Computed values

Within DFT (PBEsol), AlB2N2As [Imm2] is found to have a volume of 9.9 Å³ per atom.
CrNi2 [Pnma, orthorhombic] was studied in vdW-DF, where its calculated band gap equals 0.00 eV.
CH7N7O4 [Pc] (at 3 GPa) was studied in r2SCAN+D3(BJ), where its volume equals 7.9 Å³ per atom. In the lab, CH7N7O4 (Pc) at ambient pressure shows a volume of 9.59 Å³/atom (293 K, diffraction).
Within PET-OMAD-S (machine-learned potential), TiTaS2Se2 [C2/m, monoclinic] (remark: doubtful: it includes the strain energy of another functional's geometry) is found to have an energy of formation of -1.12 eV per atom.
Within LAK, AgCu3Al8 [C222, orthorhombic] (remark: doubtful) is found to have a density of states within about 0.4 eV of the Fermi level of 0.294 states/eV per atom.
Zn3N2 [R-3c] was studied in PET-OMat-S (machine-learned potential), where its energy of formation equals 0.14 eV per atom. Experimentally, Zn3N2 (cubic, Ia-3) has a formation enthalpy of -22.6 kJ/mol (298 K).
La2Pd2Au3 [C2/m] was studied in PET-OMAD-S (machine-learned potential), where its lowest optical phonon at the zone centre (negative if imaginary) equals 38.37 cm⁻¹.
CdTiN2 [Pna21] (on the lattice of ZnTiN2) was studied in SG4, where its hole mass (harmonic mean over directions) equals 1.298 m_e.
CrSiSe3 [R-3, rhombohedral] was studied in r2SCAN+rVV10, where its volume equals 22.1 Å³ per atom.
Within EAM (force field), Fe7Co5PtNi [P4mm, tetragonal] (remark: doubtful: it relaxed to a cell whose proportions differ from the given one's by over 8%; without LO-TO splitting) is found to have a top optical phonon of 287 cm⁻¹.
GaSb3P3As [Pm] was studied in DFT (r2SCAN) (remark: doubtful: it relaxed to a cell whose proportions differ from the given one's by over 8%), where its density of states within about 0.2 eV of the Fermi level equals 0.145 states/eV per atom.
Within DFT (r2SCAN), V3IrRh [Cmmm, orthorhombic] is found to have a lattice constant a of 4.155 Å, a lattice constant b of 15.75 Å, a lattice constant c of 4.156 Å, a density of 10.94 g/cm³ and a mean distance to the nearest neighbour of 2.530 Å.